Task: estimate the DFT-HSE06 result for iron tantalum fluoride (FeTaF6) (Fm-3m) (ε_[001] = -2%, uniaxial).
Answer: largest atomic spin magnetic moment 3.725 μ_B

Q: What does DFT-r2SCAN give for Ca4Cd2SbAsBi2 (Cm)?
A: The hole eff. mass (directional harmonic avg.) is 0.145 m_e.

Task: estimate the DFT-PBEsol result for InB4N3P2 (Imm2).
Answer: D_calc 4.380 g/cc, mean NN distance 1.733 Å, cell parameter a 3.053 Å, cell parameter along the b axis 15.09 Å, c-axis lattice parameter 4.313 Å and mean bond length between the In site and its 2 nearest neighbours 2.062 Å

Q: What does PBE0 give for FeB2 (Pnma)?
A: The calculated lowest direct bandgap is 2.033 eV.

Task: estimate the DFT-PBEsol result for Sb4AlP4As (I-4m2).
Answer: min. optical phonon freq. at Γ (imag. as negative) -45.57 cm^-1

Task: estimate the DFT-PBEsol result for Mg2SeTe (R-3m) (pressurized to 1 GPa) (remark: without LO-TO splitting).
Answer: maximum zone-center phonon frequency (no LO-TO splitting) 308 cm^-1

Task: estimate the DFT-HSE06 result for magnesium cadmium zinc telluride (MgCd2ZnTe4) (R3m).
Answer: mean atomic volume 33.3 Å³/atom

Task: estimate the HSE12s result for W5Fe intermetallic (P4/mmm).
Answer: calculated VBM–CBM gap 0.00 eV

Q: What does DFT (LDA) give for BiSbNb2O8 (I-4)?
A: The hole eff. mass (directional harmonic avg.) is 1.776 m_e.

Task: estimate the DFT-PBEsol result for LaPd2Sn2 (C2/m).
Answer: density of states within about 0.2 eV of the Fermi energy 0.541 states/eV per atom, direction-averaged Drude plasma frequency 5.067 eV and bulk resistivity × MFP, directional mean 12.71 10⁻¹⁶ Ω m²

Task: estimate the MACE-MPA-0+D3(BJ) (machine-learned potential) result for 27R-SiC (-0.8% equibiaxial strain in (0001)).
Answer: mean atomic volume 10.2 Å³/atom
As measured, unstrained SiC (27-layer polytype, R3m) has a volume of 10.34 Å³/atom (diffraction).

Q: What does PET-OMAD-S (machine-learned potential) give for silver tin antimonide (AgSnSb) (F-43m) (remark: without LO-TO splitting)?
A: The maximum zone-center phonon frequency (no LO-TO splitting) is 105 cm^-1.

Q: What does DFT-PBEsol give for Mo5Pt3 intermetallic (Cmmm) (remark: without LO-TO splitting)?
A: The maximum zone-center phonon frequency (no LO-TO splitting) is 239 cm^-1.

Q: What does MS-B86bl give for K2Sb2STe2Se (P1)?
A: The conduction-band effective mass is 0.50 m_e.

Q: What does DFT-r2SCAN give for C54-TiSi2 (ε_[001] = +2.4%, uniaxial)?
A: The cell parameter a is 4.750 Å, the cell parameter along the b axis is 8.209 Å, the c-axis lattice parameter is 8.737 Å, the D_calc is 4.056 g/cc, the mean NN distance is 2.568 Å and the shortest Ti nearest-neighbour distance is 2.591 Å.
Experimentally, TiSi2 (Fddd) has a = 4.8, b = 8.268, c = 8.552 Å (diffraction, on the paper's own axes). Experimentally, unstrained TiSi2 (orthorhombic, Fddd) has a density of 4 g/cm³.

Q: What does DFT-r2SCAN give for MgHg2Zn5Se8 (P3m1)?
A: The E_form is -0.75 eV atom⁻¹.

Q: What does DFT (LDA) give for ScInBiO2 (I4mm) (+2.4% biaxial strain in the (001) plane)?
A: The calculated VBM–CBM gap is 0.00 eV.

Task: estimate the DFT-PBEsol result for magnesium cadmium mercury telluride (MgCd2Hg2Te5) (R3m) (-1% equibiaxial strain in (0001)).
Answer: min. optical phonon freq. at Γ (imag. as negative) 16.30 cm^-1

Q: What does DFT-r2SCAN give for AgAlSiTe2Se2 (C2)?
A: The static dielectric constant is 9.4.

Q: What does DFT-r2SCAN give for Pb2SeTe (P4/nmm) (+2.4% biaxial strain in the (001) plane)?
A: The mean atomic volume is 33.7 Å³/atom.

Task: estimate the DFT-r2SCAN result for Sr6Mg3ZnCu2 intermetallic (Cmmm).
Answer: D_calc 3.447 g/cc, mean NN distance 3.367 Å, cell parameter a 5.487 Å, cell parameter along the b axis 16.45 Å, c-axis lattice parameter 8.446 Å and Zn–neighbour distance averaged over the 8 closest atoms 3.318 Å

Q: What does DFT-r2SCAN give for MnCuAl intermetallic (P4/nmm)?
A: The elastic constant C33 is 219.5 GPa, the elastic constant C44 is 149.8 GPa, the ν (Hill average) is 0.271, the longitudinal acoustic velocity (polycrystalline average) is 6.740 km/s, the polycrystalline transverse sound velocity is 3.780 km/s and the ΘD (elastic) is 551.0 K.

Q: What does GFN1-xTB (tight binding) give for Al5P2As3 (I-4m2) (+1% equibiaxial strain in (110))?
A: The E_strain is 1.141 meV atom⁻¹ and the mean in-plane stress (negative in compression) is 0.832 GPa.

Q: What does DFT-HSE06 give for BiSbO3 (Pna21) (ε_[100] = -1.5%, uniaxial)?
A: The calculated VBM–CBM gap is 3.44 eV.

Task: estimate the DFT-r2SCAN result for rubidium sodium technetium oxide (Rb2NaTcO4) (I-4).
Answer: conduction-band effective mass 1.66 m_e

Task: estimate the DFT-HSE06 result for Pb3ZnS2Se2 (R3m).
Answer: calculated VBM–CBM gap 0.52 eV

Task: estimate the RPA@r2SCAN result for MgZrIrNi (F-43m).
Answer: E_form -0.56 eV atom⁻¹

Task: estimate the DFT-r2SCAN result for NbNi2Si2 (I4/mmm) (remark: without LO-TO splitting).
Answer: maximum zone-center phonon frequency (no LO-TO splitting) 550 cm^-1

Q: What does DFT (LDA) give for Hg7Se4Te3 (R3m) (remark: doubtful: it includes the strain energy of another functional's geometry)?
A: The E_form is -0.10 eV atom⁻¹.

Q: What does DFT-HSE06 give for VPtAl2 intermetallic (P4/mmm)?
A: The mean atomic volume is 14.1 Å³/atom.

Q: What does PBEsol+D3 give for Na2PbSnCl6 (R3)?
A: The mean atomic volume is 26.9 Å³/atom.

Q: What does DFT-PBEsol give for calcium copper platinum silicide (CaCuPtSi2) (I-4m2) (remark: without LO-TO splitting)?
A: The maximum zone-center phonon frequency (no LO-TO splitting) is 412 cm^-1.